Q: What does HSE06 hybrid DFT give for Cu2 Hf1 S2 Te2 Zn1 in Fmm2 (P = 4 GPa)?
A: The volume is 23 Å³ per atom.

Task: estimate the SevenNet-0 (machine-learned potential) result for Ag3 F1 Te1 in R3.
Answer: lowest optical phonon at the zone centre (negative if imaginary) 22.65 cm⁻¹

Q: What does MACE-MPA-0+D3(BJ) (machine-learned potential) give for zinc orthogermanate in Cmc21?
A: The volume is 10 Å³ per atom.
As measured, Zn2GeO4 (R-3) has a volume of 13.41 Å³/atom (diffraction).

Q: What does r2SCAN meta-GGA give for Mg2SnSiP4 in I-4?
A: The energy of formation is -0.5 eV per atom.

Task: estimate the DFT (PBEsol) result for Cu2InGaSe4 in I-4 (+2% uniaxial strain along [110]).
Answer: lowest optical phonon at the zone centre (negative if imaginary) 58.39 cm⁻¹

Q: What does HSEsol give for Al3 Ga2 In1 Sb6 in P3m1 (P = 2 GPa)?
A: The theoretical smallest direct gap is 0.911 eV.

Task: estimate the GW (G0W0@r²SCAN) result for Br1 Ca4 Cl3 Se2 in Cm.
Answer: theoretical band gap 5.7 eV

Q: What does DFT (PBEsol) give for Cu2 Nb1 Ti1 in P4/mmm (fixed TiNbZn2 cell)?
A: The density of states within about 0.2 eV of the Fermi level is 1.089 states/eV per atom, the mean Fermi velocity is 3.726 10⁵ m/s, the Drude plasma energy (mean over directions) is 5.910 eV, the Drude plasma energy (in the basal plane) is 6.324 eV, the Drude plasma energy (along c) is 4.978 eV and the resistivity times mean free path, ρλ (mean over directions) is 6.445 10⁻¹⁶ Ω m².